Computed values

crystal & space group & system & expt. & functional & remark & result \\
\hline
FeEuO3 (100) & Pnma, No. 62 & film thickness 5.3 Å & FeEuO3 (Pnma): band gap = 2.39 eV (nanostructure, diffuse reflectance) & HSE06 & not the ground state; doubtful: the cells may be in different spin or electronic states, so their differences needn't come from the stated change & calculated band gap 0.7 eV \\
wurtzite cadmium telluride & P63mc, No. 186 & Sn_Cd, sublattice concentration 1/18 & CdTe (P63mc): band gap = 1.47 eV (film, UV-Vis absorption) & LDA & - & calculated widest gap near the Fermi level 0.368 eV; calculated gap between filled and empty levels 0.368 eV \\
SnHgRbCs & Amm2, No. 38 & - & - & PBEsol & - & calculated widest gap near the Fermi level 0.236 eV; calculated gap between filled and empty levels 0.236 eV \\
Pt2MnZr (100) & I-4m2, No. 119 & film thickness 3.9 Å & - & HSE06 & - & work function 3.1 eV \\
ferroelectric orthorhombic hafnia & - & Pb_Hf, x_Pb = 6.25% & undoped HfO2 (monoclinic, P21/c): band gap = 6.0 eV (approximate) & HSE06 & - & calculated widest gap near the Fermi level 4.123 eV; calculated gap between filled and empty levels 4.123 eV \\
Ti5Si3O & P63/mcm, No. 193 & - & - & OFR2 & - & density of states within about 0.4 eV of the Fermi level 0.533 states/eV per atom \\
Al3In3As4Sb2 & C222, No. 21 & - & - & PBEsol & - & calculated widest gap near the Fermi level 0.417 eV; calculated gap between filled and empty levels 0.417 eV \\
MgCaSrP2 & Cmc21, No. 36 & - & - & r2SCAN & - & volume 25 Å³ per atom \\